GGA-PBEsol run on tetragonal NiPd (P4/mmm, no. 123), ordering with P4/mmm symmetry, 22% of pairs unlike finished: calculated band gap Eg = 0.00 eV
vdW-DF-cx run on Ta4CN2 (I4/mmm) (remark: doubtful: it includes the strain energy of another functional's geometry) finished: ΔHf = -1.08 eV atom⁻¹
PET-OMAD-S (machine-learned potential) run on monoclinic AlB₄P₅ (Cm, no. 8) (remark: doubtful: the cell isn't fully relaxed) finished: ΔHf = -0.33 eV atom⁻¹
PBE+U run on monoclinic CaCr₂GeO₆ (Cc, no. 9) finished: magnetization M = 0.60 Bohr magnetons per atom
GGA-PBE run on AgCuSn2 (P-3m1) finished: lowest Γ-point phonon frequency excluding acoustic modes (imaginary reported as negative) = 88.03 1/cm
PET-OMAD-S (machine-learned potential) run on Zn2BiNbN4 (Pm), -0.75% biaxial strain in the (010) plane finished: energy relative to the unstrained structure = 1.018 meV per atom, mean in-plane stress σ∥ (positive = tensile) = -1.768 GPa
GGA-PBEsol run on trigonal GaAlN₂ (P3m1, no. 156), (0001)-plane biaxial strain: +1.6% (remark: without LO-TO splitting) finished: maximum zone-center phonon frequency (no LO-TO splitting) = 752 1/cm
CHGNet 0.3.0 (machine-learned potential) run on VNbO4 (Pc), +1.6% biaxial strain in the (001) plane finished: average volume per atom = 11.8 Å3/atom
DFT-LDA run on hexagonal TiSiO₄ (P6₃mc, no. 186) (remark: doubtful) finished: directionally averaged hole effective mass (harmonic mean) = 1.745 m₀
GGA-PBEsol run on Mg5S3Se2 (R3m) finished: average volume per atom = 23.9 Å3/atom
r2SCAN meta-GGA run on Sn (Fm-3m) finished: average volume per atom = 27.4 Å3/atom [experiment: Sn (I41/amd): volume 27.06 Å³/atom (298 K, diffraction)]
PET-OMAD-S (machine-learned potential) run on SnF2 (P41212), started as P41212 finished: average volume per atom = 17.5 Å3/atom [experiment: SnF2 (P212121): volume 18.11 Å³/atom (diffraction)]
GGA-PBE run on monoclinic ZrSiN₂O (Cc, no. 9) finished: average volume per atom = 15.7 Å3/atom
GGA-PBEsol run on orthorhombic Mn₃Fe₅ (Cmm2, no. 35) finished: average volume per atom = 10.7 Å3/atom
r2SCAN meta-GGA run on hexagonal TiZrN₂ (P6̄m2, no. 187), lattice parameters set to HfZrN₂ values finished: magnetization M = 0.19 Bohr magnetons per atom
MACE-MPA-0 (machine-learned potential) run on rhombohedral Ni₃S₂, (0001)-plane biaxial strain: -1.5% finished: average volume per atom = 13.2 Å3/atom [experiment: unstrained Ni3S2 (R32): volume 13.50 Å³/atom (diffraction)]